According to DD-r2SCANH, scheelite-type barium molybdate(VI) (space group I41/a) has a calculated width of the largest electronic gap close to EF of 7.060 eV and a calculated occupied-unoccupied gap of 7.060 eV. In the lab, BaMoO4 (I41/a) shows a band gap of 4.43 eV (Urbach fit of absorption edge).
According to hybrid DFT (HSE06), substitutional beryllium on the aluminum site (Be_Al) (site 2 of 4) in Al7P2As5 (space group I-4m2) (1 in 14) has a calculated width of the largest electronic gap close to EF of 1.734 eV and a calculated occupied-unoccupied gap of 0.000 eV.
According to DD-RSH-CAM, a Re substitutional on Sn in 2H-SnS<sub>2</sub> (space group P-3m1, #164) (1 in 9) has a calculated width of the largest electronic gap close to EF of 1.833 eV, a calculated occupied-unoccupied gap of 1.833 eV, a total spin magnetic moment of the cell of 3 μ_B and a max. atomic spin moment ms of 2.533 μ_B. Experimentally, undoped SnS2 (hexagonal, P-3m1) has a band gap of 2.3 eV.
At the DD-r2SCANH level, AgScSrSSe2 (space group Cmcm) shows a calculated width of the largest electronic gap close to EF of 1.977 eV and a calculated occupied-unoccupied gap of 1.977 eV.
At the hybrid DFT (HSE06) level, γ-indium(II) selenide shows a calculated width of the largest electronic gap close to EF of 1.157 eV and a calculated occupied-unoccupied gap of 1.157 eV. In the lab, it shows a band gap of 1.29 eV (γ).
According to GW (G0W0@PBEsol), caesium calcium iodide (CsCaI3) (space group R-3c) has a calculated width of the largest electronic gap close to EF of 5.695 eV and a calculated occupied-unoccupied gap of 5.695 eV.
According to r2SCAN+rVV10, BaBr2F8 (space group I-4) has a calculated width of the largest electronic gap close to EF of 3.815 eV and a calculated occupied-unoccupied gap of 3.815 eV.
According to DD-PBE0, MgFeAlO4 (space group Imma) has a calculated width of the largest electronic gap close to EF of 4.466 eV, a calculated occupied-unoccupied gap of 4.466 eV and a max. atomic spin moment ms of 4.138 μ_B.
At the DFT (LDA) level, a neutral fluorine vacancy (V_F) in AuRbF6 (space group R-3) (24-atom cell) (remark: doubtful) shows a calculated width of the largest electronic gap close to EF of 0.848 eV.
According to HLE16, a neutral Te-on-Zn antisite (next to 2 S, 1 Se and 1 Te) in Zn5SSe3Te (space group P1) (30-atom cell) has a calculated width of the largest electronic gap close to EF of 0.840 eV and a calculated occupied-unoccupied gap of 0.840 eV.
According to DD-r2SCANH, Ca2Ga2O5 (space group Ima2) has a calculated width of the largest electronic gap close to EF of 5.370 eV and a calculated occupied-unoccupied gap of 5.370 eV.
According to r2SCAN+rVV10, barium hexafluoroplumbate(IV) (BaPbF6) (space group R-3m) (remark: doubtful) has a calculated width of the largest electronic gap close to EF of 4.143 eV.